{"formula": "Pt3S3SeTe2", "sg": "P3m1", "case": "P3m1 chemical order, 67% hetero-pairs", "xc": "HSE06+D3(BJ)", "average DOS within approximately ±0.4 eV of the Fermi level [states/eV per atom]": 0.173}
{"formula": "6H-SiC", "sg": "P63mc", "case": "started as P63mc (form 1)", "xc": "optB88-vdW", "remark": "doubtful: it includes the strain energy of another functional's geometry", "relative total energy (R3m phase taken as zero) [meV per atom]": -0.43}
{"formula": "Cd2HgS2Te", "sg": "Imm2", "xc": "HLE16", "remark": "doubtful", "directional harmonic mean hole mass ⟨1/m_h*⟩⁻¹ [m_e]": 0.750}
{"formula": "nickeline (nickel arsenide)", "sg": "P6_3/mmc", "case": "(0001) in-plane biaxial strain of +2.25%, no out-of-plane cell relaxation", "xc": "CHGNet 0.3.0 (machine-learned potential)", "remark": "without LO-TO splitting", "highest optical phonon frequency at Γ [cm-1]": 155}
{"formula": "V4AuAlB2", "sg": "P-6m2", "xc": "MACE-MPA-0 (machine-learned potential)", "stiffness matrix element C44 [GPa]": 69.23, "isotropic Poisson ratio (VRH)": 0.315, "polycrystalline longitudinal elastic wave velocity v_l [km/s]": 5.199, "transverse sound velocity v_t of the polycrystalline aggregate [km/s]": 2.703, "Debye temperature derived from elastic moduli [K]": 384.0}
{"formula": "C4H6O2S2", "sg": "P-1", "case": "under 4.5 GPa", "xc": "HSE06+D3", "mean atomic volume [Å³/atom]": 8.8, "measured": "C4H6O2S2 (P-1) at ambient pressure: volume = 10.92 Å³/atom (153 K, diffraction)"}
{"formula": "Co3Fe5", "sg": "I4/mmm", "xc": "PBEsol+SOC", "average DOS within approximately ±0.2 eV of the Fermi level [states/eV per atom]": 0.458, "maximum site-projected spin moment [μB]": 2.687, "largest orbital moment magnitude on any atom [μB]": 0.079}
{"formula": "I6SnSr2", "sg": "R-3m", "xc": "LDA", "electron effective mass m* [m_e]": 0.37}
{"formula": "NO2SrTa", "sg": "Pmc2_1", "case": "ε = +2% along [010], all other strain components zero", "xc": "TASK", "theoretical smallest direct gap [eV]": 2.200, "measured": "unstrained NO2SrTa (tetragonal perovskite, I4/mcm): band gap = 2.1 eV (powder, diffuse reflectance)"}
{"formula": "S4VZr", "sg": "P-3m1", "xc": "r²SCAN+D3(BJ)-ATM", "average DOS within approximately ±0.2 eV of the Fermi level [states/eV per atom]": 0.315, "spin polarization ratio near the Fermi energy [%]": 91.12, "maximum site-projected spin moment [μB]": 1.199, "orbital contribution to the magnetic moment of the most magnetic element [μB]": -0.018}
{"formula": "CaPdGa", "sg": "P21/c", "xc": "r2SCAN", "theoretical E_gap [eV]": 0.00}
{"formula": "S8Sn2TaZr", "sg": "P2/m", "xc": "r²SCAN+D3(BJ)", "shortest Ta nearest-neighbour distance [Å]": 2.449, "longest Ta–neighbour distance in the first coordination sphere [Å]": 2.488}
{"formula": "ZnSn3O4", "sg": "I4mm", "xc": "rVV10", "directional harmonic mean hole mass ⟨1/m_h*⟩⁻¹ [m_e]": 1.285}
{"formula": "CClN", "sg": "I4mm", "xc": "rVV10", "mean atomic volume [Å³/atom]": 22.5, "measured": "CClN (Pmmn): volume = 21.63 Å³/atom (diffraction)"}
{"formula": "Ge3Se4", "sg": "C2/m", "case": "(010) plane strained biaxially by +1.6%", "xc": "rev-vdW-DF2", "average DOS within approximately ±0.2 eV of the Fermi level [states/eV per atom]": 0.374}
{"formula": "Al5GaInSb7", "sg": "R3m", "xc": "r2SCAN", "bulk elastic modulus [GPa]": 53}
{"formula": "CdPO2F", "sg": "P21/m", "xc": "r²SCAN+D3(BJ)", "theoretical smallest direct gap [eV]": 2.176}
{"formula": "VHg", "sg": "P21/m", "xc": "LDA", "remark": "doubtful", "average DOS within approximately ±0.2 eV of the Fermi level [states/eV per atom]": 1.061}
{"formula": "OSnZn3", "sg": "Pm-3m", "xc": "OFR2", "mean atomic volume [Å³/atom]": 15.5}
{"formula": "HfNb3Pt8", "sg": "Immm", "xc": "AM05", "remark": "doubtful: it includes the strain energy of another functional's geometry", "formation energy from the elements [eV atom⁻¹]": -0.76}
{"formula": "Br2INa", "sg": "R-3m", "xc": "PBEsol", "formation energy from the elements [eV atom⁻¹]": -0.98}
{"formula": "Se4W3", "sg": "P6_3/m", "xc": "r²SCAN+SOC", "formation energy from the elements [eV atom⁻¹]": -0.11}
{"formula": "Ge3PbSe2Sn4Te6", "sg": "Pm", "xc": "PET-OMAD-S (machine-learned potential)", "mean atomic volume [Å³/atom]": 28.3}
{"formula": "Sr2MgAl3", "sg": "Cm", "xc": "r²SCAN+SOC", "mean atomic volume [Å³/atom]": 26.9, "measured": "Sr2MgAl3 (P63/mmc): volume = 29.69 Å³/atom (293 K, diffraction)"}
{"formula": "AsCdSb", "sg": "P3m1", "xc": "MS0", "remark": "doubtful", "average v_F [10⁵ m/s]": 8.857}
{"formula": "MgO6Sc2Sn", "sg": "P-6m2", "xc": "rigid-ion Morse (force field)", "frequency of the lowest Γ-point optical mode (negative values denote imaginary frequencies) [cm-1]": 69.73}
{"formula": "H6Rb3Tc", "sg": "Fm-3m", "xc": "r2SCAN", "bulk elastic modulus [GPa]": 24}
{"formula": "Al4Fe3Mn2", "sg": "P-3m1", "xc": "LDA", "mean atomic volume [Å³/atom]": 11.4}
{"formula": "LaGa3", "sg": "I4/mmm", "xc": "HSE06", "average DOS within approximately ±0.4 eV of the Fermi level [states/eV per atom]": 0.455}
{"formula": "AlIn3N4", "sg": "Cm", "xc": "GFN1-xTB (tight binding)", "mean atomic volume [Å³/atom]": 16.1}
{"formula": "La6IrO12", "sg": "R-3", "case": "+2% biaxial strain in the (0001) plane", "xc": "r2SCAN", "strong-absorption onset (α = 10 μm⁻¹) [eV]": 1.760, "spectral reflectance at 589 nm [%]": 23.73, "refractive index at a wavelength of 589 nm": 2.525, "k at 589 nm": 0.904, "refractive index at a wavelength of 193 nm": 2.402, "k at 193 nm": 0.920}
{"formula": "MnNd2ReSn2", "sg": "P-4m2", "xc": "PBEsol", "density [g/cm3]": 9.089, "mean nearest-neighbour (NN) spacing [Å]": 2.845, "lattice parameter along the a axis [Å]": 4.432, "lattice parameter c [Å]": 7.135, "mean Sn-site bond distance (CN = 4) [Å]": 2.714}